{"formula": "ZrSiC₂", "sg": "P3m1", "xc": "DFT (PBE)", "hole effective mass m_h* harmonically averaged over directions [m_0]": 0.805}
{"formula": "bcc tungsten", "xc": "DFT (r2SCAN)", "volume per atom [Å³ per atom]": 16, "experiment": "volume 15.85 Å³/atom (diffraction)"}
{"formula": "Ag₂InSn", "sg": "P3m1", "case": "(0001)-plane biaxial strain: -1%", "xc": "DFT (PBEsol)", "lattice strain perpendicular to the (0001) planes [%]": 0.948}
{"formula": "NbRu₂Al", "sg": "P4/mmm", "case": "+2.4% uniaxial deformation along [100]", "xc": "DFT (PBE)", "cell length c [Å]": 6.065, "mass per unit volume [g/cm3]": 8.944, "⟨d_NN⟩ [Å]": 2.680, "shortest Nb–neighbor distance in the first coordination shell [Å]": 2.708, "distance from Nb to its farthest first-shell neighbor [Å]": 2.708, "strain averaged over the two transverse directions [%]": -0.650}
{"formula": "Pt₂NiPdGe₂Si₂", "sg": "Pm", "xc": "DFT (PBE)", "remark": "doubtful: it includes the strain energy of another functional's geometry", "formation energy [eV atom⁻¹]": -0.5}
{"formula": "Ti9Nb", "sg": "P-6m2", "case": "at 5 GPa", "xc": "DFT (r2SCAN)", "density of states within about 0.2 eV of the Fermi energy [states/eV per atom]": 1.040}
{"formula": "Ba₂SnTiO₆", "sg": "Amm2", "xc": "PET-MAD-S 1.6 (machine-learned potential)", "volume per atom [Å³ per atom]": 14}
{"formula": "KCo₂In₉", "sg": "P6/mmm", "case": "0.5 GPa", "xc": "DFT (PBE)", "a [Å]": 8.844, "cell length c [Å]": 4.271, "mass per unit volume [g/cm3]": 6.831, "⟨d_NN⟩ [Å]": 2.813, "shortest In–neighbor distance in the first coordination shell [Å]": 2.553, "distance from In to its farthest first-shell neighbor [Å]": 3.282, "experiment": "KCo2In9 (P6/mmm) at ambient pressure: a = 8.791, c = 4.236 Å (293 K, diffraction)"}
{"formula": "ZrSe2", "case": "sheet, on the lattice of SnSe2", "xc": "AM05", "EA [eV]": 5.1}
{"formula": "Ti₂IrPtSi₄", "sg": "Pm", "case": "+1% uniaxial deformation along [010]", "xc": "PET-MAD-S 1.6 (machine-learned potential)", "energy difference ΔE with respect to the unstrained lattice [meV per atom]": 0.559, "axial stress under uniaxial loading (tensile positive) [GPa]": 1.250}
{"formula": "ordered Ga₀.₅Al₀.₅As", "sg": "P3m1", "xc": "HSE06@PBE", "theoretical bandgap [eV]": 1.6}
{"formula": "ordered HfW₀.₅Mo₀.₅N₂", "sg": "C2/m", "case": "1.5 GPa", "xc": "DFT (r2SCAN)", "a [Å]": 12.65, "cell length b [Å]": 2.936, "cell length c [Å]": 5.088, "mass per unit volume [g/cm3]": 13.29, "⟨d_NN⟩ [Å]": 2.214, "shortest Hf–neighbor distance in the first coordination shell [Å]": 2.240}
{"formula": "SrGa₂Se₄ (strontium selenogallate)", "sg": "Cccm", "xc": "HSE06@PBE", "theoretical bandgap [eV]": 2.7}
{"formula": "TaWCo₆", "sg": "P4/mmm", "case": "(001)-plane biaxial strain: -3.6%", "xc": "SevenNet-0 (machine-learned potential)", "volume per atom [Å³ per atom]": 12}
{"formula": "AuGe₂", "sg": "Fm3̄m", "xc": "DFT (PBEsol)", "mass per unit volume [g/cm3]": 9.542, "⟨d_NN⟩ [Å]": 2.684, "a [Å]": 6.199, "mean bond length between the Ge site and its 4 nearest neighbours [Å]": 2.684}
{"formula": "Ca6GaN5", "sg": "P63/mcm", "case": "on the lattice of Sr6GaN5", "xc": "PBEsol+D3", "hole effective mass m_h* harmonically averaged over directions [m_0]": 2.420}
{"formula": "ordered In₀.₅Ga₀.₅P₀.₇₅As₀.₂₅", "sg": "R3m", "case": "+3% uniaxial deformation along [0001]", "xc": "GFN1-xTB (tight binding)", "energy difference ΔE with respect to the unstrained lattice [meV per atom]": 7.128, "axial stress under uniaxial loading (tensile positive) [GPa]": 3.155}
{"formula": "Ga₂Al₃N₄As", "sg": "Imm2", "xc": "DFT (r2SCAN)", "volume per atom [Å³ per atom]": 13}
{"formula": "ordered Hf₀.₅Ti₀.₅VO₄", "sg": "P2", "xc": "RPBE", "density of states within about 0.4 eV of the Fermi energy [states/eV per atom]": 0.382, "spin polarisation in the vicinity of the Fermi level [%]": 99.48, "largest on-site spin moment [μB]": 1.109}
{"formula": "ordered CuIn₀.₅Al₀.₅O₂", "sg": "C2/m", "case": "(001)-plane biaxial strain: -1%", "xc": "DFT (PBEsol)", "a [Å]": 11.38, "cell length b [Å]": 3.023, "cell length c [Å]": 5.455, "mass per unit volume [g/cm3]": 5.938, "⟨d_NN⟩ [Å]": 1.873, "shortest In–neighbor distance in the first coordination shell [Å]": 2.138}
{"formula": "rock-salt TaC", "sg": "Fm-3m", "case": "-2% uniaxial strain along [111]", "xc": "rev-vdW-DF2", "volume per atom [Å³ per atom]": 11, "experiment": "unstrained TaC (Fm-3m): volume 11.04 Å³/atom (diffraction)"}
{"formula": "LaScO₃ (lanthanum scandate)", "sg": "P3m1", "xc": "DFT-LDA", "hole effective mass m_h* harmonically averaged over directions [m_0]": 2.018}
{"formula": "GaBP2", "sg": "P-4m2", "xc": "PET-OMat-S (machine-learned potential)", "compression modulus [GPa]": 110}
{"formula": "Fe₂PtNi", "sg": "P4mm", "case": "+1% uniaxial deformation along [001]", "xc": "DFT (PBEsol)", "volume per atom [Å³ per atom]": 12}